TmCsSiS4 (P2_12_12_1) by DFT-r2SCAN (remark: 4f moments left out) => magnetic moment 0.0 μB/atom
YNbN2 (P63/mmc), (10-10) surface by DFT-r2SCAN => surface energy 2.1 J/m2
InSc3S (Pnma) by r2SCAN+rVV10 => volume 22 Å³/atom
tetragonal strontium titanate by DD-r2SCANH with spin-orbit coupling => computed band gap 3.8 eV [experimental value: band gap = 3.22 eV (perovskite, single crystal, 8 K, photoluminescence)]
Ti7Zn8YF48 (R-3) by DFT-r2SCAN => formation energy -3.3 eV/atom
RuNi3Sc4 (P4/mmm), (104) facet by DFT-r2SCAN (remark: on (104), S next to Ru and Sc, H to Sc) => barrier to splitting adsorbed H2S in r2SCAN 0.00 eV
Cs2CdTe2 (Ibam), (010) surface by r2SCAN+rVV10 => surface energy 0.2 J/m2
CdHg2Te2S (Cmc2_1) by derived from HSE06, and from the study of doping limits (r2SCAN+rVV10, against HSE06's band edges) => span between the two doping limits 1.24 eV
ScTaN2 (P4/mmm) by DFT-r2SCAN => density 9.79 g/cm³, energy above competing phases 194 meV/atom, cohesive energy 7.06 eV/atom, states at Fermi level 0.31 per eV per atom
TaZr5Si4 (P4/m), (100) facet by DFT-r2SCAN => surface energy 2.1 J/m2
triclinic copper tungstate (P-1), (001) facet by r2SCAN+U => surface energy 0.4 J/m2
praseodymium phosphate (PrPO4) (I4_1/amd) by DFT-r2SCAN => shear modulus 45 GPa, Young's modulus 120 GPa [experimental value: PrPO4 (P21/c): shear modulus = 64 GPa (polycrystal), Young's modulus = 164 GPa (polycrystal)]
Ca2Al2O5 (Ima2), (010) surface by r2SCAN+rVV10 => semilocal ionisation energy 6.43 eV, semilocal electron affinity 2.14 eV
scandium(III) selenide (Sc2Se3) (Fddd), interstitial F atom (F_i) by the study of a defect (r2SCAN, against HSE06's band edges) => defect's formation energy in mid-gap, under the growth that favours it 1.93 eV, interstitial's formation energy in mid-gap, from its element -2.11 eV
Nb2TaO7F (Cmmm), (310) facet by DFT-r2SCAN => surface energy 0.7 J/m2
V3PdCu (P4/nmm) by DFT-r2SCAN => density 8.02 g/cm³, energy above competing phases 3 meV/atom, cohesive energy 4.53 eV/atom, states at Fermi level 0.73 per eV per atom
rock salt lutetium monotelluride (Fm-3m) by DFT-PBEsol => formation energy -1.1 eV/atom
ε-Ag2V4O11 (C2/m) by DFT-r2SCAN => computed band gap 0.8 eV [experimental value: Ag2V4O11 (C2/m): band gap = 2.0 eV (nanostructure, diffuse reflectance)]
BiYCaSe4 (P2/m), (011) facet by r2SCAN+rVV10 => surface energy 0.6 J/m2
ScMnAl4 (I4/mmm) by DFT-r2SCAN => root-mean-square Fermi velocity 5.20 10⁵ m/s, plasma frequency along a 4.26 eV, plasma frequency along b 4.26 eV, plasma frequency along c 2.30 eV
cubic VSrO3 (Pm-3m) by DFT-r2SCAN => bulk modulus 198 GPa
lanthanum stannate (La2Sn2O7) (Fd-3m) by DFT-HSE06 => computed least direct gap 4.40 eV, computed band gap with spin-orbit coupling 4.38 eV [experimental value: band gap = 4.5 eV (pyrochlore)]
Cr5V4 (I4/mmm) by DFT-r2SCAN => largest atomic moment 2.03 μB
Re5Co2 (R-3m) by r2SCAN, harmonic => lowest optical phonon at Γ (negative if imaginary) by r2SCAN 81 cm⁻¹, highest phonon at Γ without the LO shift by r2SCAN 224 cm⁻¹, lowest phonon among the waves that double the cell (negative if imaginary) by r2SCAN -56 cm⁻¹, most imaginary phonon (negative, or 0 if there is none) by r2SCAN -56 cm⁻¹, top of the phonon spectrum by r2SCAN 237 cm⁻¹
In2IrSm (Cmcm) by r2SCAN+rVV10 => shear modulus 35 GPa, Young's modulus 95 GPa
Al11Ti5 (P4mm), (114) facet by DFT-r2SCAN (remark: on the second side of (114), with the saddle 1.23 eV below the gas) => barrier to splitting gaseous N2 in r2SCAN 0.00 eV
V3Mg2O9 (Cc) by r2SCAN+U => density 3.37 g/cm³, energy above competing phases 98 meV/atom
Sc5Sb3S (P6_3/mcm) by r2SCAN+rVV10 => magnetic moment 0.0 μB/atom
cesium pentatitanate (Cs2Ti5O11) (C2/m), neutral O monovacancy (VO), in the oxygen-rich limit by DFT-r2SCAN => formation energy 5.7 eV
Pb4GeTe5 (R-3m) by r2SCAN+rVV10 => shear modulus 30 GPa, Young's modulus 74 GPa
AlLiRb2H6 (P-3m1) by r2SCANh => formation energy -0.4 eV/atom
RuB4 (Pmmn), (100) surface by r2SCAN+rVV10 => work function 5.1 eV